Computed values

Crystal & Space group & System & Method & ΔH$_f$ [eV/atom] & measured \\
\hline
Ba3Sn2 & P43212 & - & DFT-r2SCAN & -0.80 & - \\
Heusler Ru$_2$FeSi & - & - & DFT-r2SCAN & -0.46 & - \\
intermetallic Sc$_5$Pb$_3$ & P6$_3$/mcm, no. 193 & - & DFT-PBEsol & -0.54 & formation enthalpy = -490.4 kJ/mol (high-temperature direct synthesis calorimetry) \\
barium silver phosphide BaAgP & P6$_3$/mmc, no. 194 & - & DFT-r2SCAN & -0.89 & - \\
iron boride FeB$_2$ & Pmmn, no. 59 & - & DFT-r2SCAN & -0.11 & - \\
Na2TeO4 & Pbcn & - & r²SCAN+rVV10 & -1.60 & Na2TeO4 (phase not stated): formation enthalpy = -313 kcal/mol, or -1.94 eV/atom (298 K) \\
intermetallic Sc$_2$Ni$_2$Sn & P4/mbm, no. 127 & - & r²SCAN+rVV10 & -0.61 & - \\
thallium gold telluride TlAuTe$_3$ & P2$_1$/m, no. 11 & - & r²SCAN+rVV10 & -0.12 & - \\
intermetallic YZrCo$_7$ & R-3m, no. 166 & - & DFT-r2SCAN & -0.13 & - \\
gadolinium hafnium sulfide Gd$_2$HfS$_5$ & Pnma, no. 62 & - & DFT-r2SCAN & -2.16 & - \\
intermetallic Ho$_2$Rh$_3$In & R-3m, no. 166 & - & DFT-r2SCAN & -0.78 & - \\
LiBC & P63/mmc & - & DFT-r2SCAN & -0.45 & - \\
bismuth cobalt oxide Bi$_2$CoO$_6$ & P321, no. 150 & - & DFT-r2SCAN & -1.08 & - \\
bismuth aluminum oxide BiAlO$_4$ & Cmmm, no. 65 & - & DFT-r2SCAN & -1.84 & - \\
Ca2Eu2In2N & I41/amd & - & DFT-r2SCAN & -0.78 & - \\
magnesium cadmium oxide MgCd$_2$O$_3$ & P-3m1, no. 164 & - & DFT-HSE06 & -1.57 & - \\
lutetium niobium chromium carbide Lu$_7$Nb$_8$CrC$_{16}$ & P-1, no. 2 & spin polarization neglected & DFT-r2SCAN & -0.57 & - \\
AlB2-type TaB$_2$ & - & - & r²SCAN+rVV10 & -0.70 & formation enthalpy = -209.2 kJ/mol (hexagonal, 298 K) \\
terbium titanium silicide TbTiSi & P4/nmm, no. 129 & - & DFT-r2SCAN & -0.73 & - \\
intermetallic ThMn$_4$Al$_8$ & I4/mmm, no. 139 & - & DFT-r2SCAN & -0.35 & - \\
intermetallic Cu$_4$Au$_3$Zn & P4/mmm, no. 123 & - & DFT-r2SCAN & -0.08 & - \\
PtSeS & P3m1, no. 156 & - & r²SCAN+D4 & -0.44 & - \\
thallium calcium selenide Tl$_2$CaSe$_2$ & R-3m, no. 166 & - & r²SCAN+rVV10 & -1.17 & - \\
orthorhombic LuGaO$_3$ & - & - & DFT-r2SCAN & -2.97 & - \\